First-principles data

At the r²SCAN level, stillwellite-type lead borophosphate (biaxially strained by +1.2% in the (10-10) plane) shows a volume per atom of 12.1 Å³ per atom. In experiments on unstrained PbBPO5 (P3121), the volume is 11.55 Å³/atom (diffraction). At the GGA-PBEsol level, CdRb2GeSe4 in No. 82 (ordered I-4 structure with 33% unlike-atom pairs) (remark: doubtful: it relaxed to a cell whose proportions differ from the given one's by over 8%) shows a volume per atom of 32.5 Å³ per atom. According to HSEsol, In3Se in No. 44 has a volume per atom of 26.0 Å³ per atom. According to MS-PBEl, Pd4Nb3Si4 in No. 71 has a volume per atom of 15.1 Å³ per atom. According to optPBE-vdW, tantalum arsenide in No. 109 (under uniaxial strain of -1% in the [100] direction) has a volume per atom of 17.8 Å³ per atom. At the rev-vdW-DF2 level, Ge3N in Cmmm shows a volume per atom of 36.0 Å³ per atom. At the MACE-MPA-0 (machine-learned potential) level, In2Y4O in No. 11 (biaxially strained by +1% in the (001) plane) shows a volume per atom of 26.8 Å³ per atom. At the GGA-PBEsol level, Pb2Sn3Si3 in No. 156 (at a pressure of 2 GPa) shows a volume per atom of 28.9 Å³ per atom. At the GGA-PBEsol level, double perovskite TaLa2LiO6 (at a pressure of 6 GPa) shows a volume per atom of 12.0 Å³ per atom. According to r²SCAN, NbBi3O7 in No. 20 (biaxially strained by +1.6% in the (010) plane) has a volume per atom of 15.2 Å³ per atom. At the PET-OMAD-S+D3(BJ) (machine-learned potential) level, Ba4BiTe2Br in I4/mmm shows a volume per atom of 39.8 Å³ per atom. According to r²SCAN, potassium bicarbonate in No. 2 has a volume per atom of 12.5 Å³ per atom. According to HSE, Mo2InCsO8 in No. 164 (under uniaxial strain of +2.4% in the [11-20] direction) has a volume per atom of 20.8 Å³ per atom. At the PET-OMat-S (machine-learned potential) level, Cu3FeHf4 in No. 47 shows a volume per atom of 16.5 Å³ per atom. According to SevenNet-0 (machine-learned potential), VTaFe4 in F-43m has a volume per atom of 12.1 Å³ per atom. At the GFN1-xTB (tight binding) level, Mo3WS6Se2 in No. 44 (remark: doubtful: it relaxed to a cell whose proportions differ from the given one's by over 8%) shows a volume per atom of 18.0 Å³ per atom. According to GGA-PBEsol, TiSc3P2 in No. 194 (at a pressure of 6 GPa) has a volume per atom of 18.3 Å³ per atom. According to GGA-PBEsol, Ga8Si3GeO4 in C2 (-3% biaxial strain in the (100) plane) has a volume per atom of 16.1 Å³ per atom. According to HSE, D022 NbAl3 in I4/mmm has a volume per atom of 15.7 Å³ per atom. At the HSE06+D3 level, C10H6Al2F4N4 in C2/m shows a volume per atom of 12.1 Å³ per atom. According to optPBE-vdW, Sn4PtPd2 in No. 12 has a volume per atom of 22.2 Å³ per atom. According to BEEF-vdW, NiNb7 in No. 229 has a volume per atom of 17.3 Å³ per atom. At the GGA-PBEsol level, Pb4AgAu3 in No. 160 shows a volume per atom of 23.5 Å³ per atom. At the r²SCAN level, CdI3 in No. 5 shows a volume per atom of 45.5 Å³ per atom.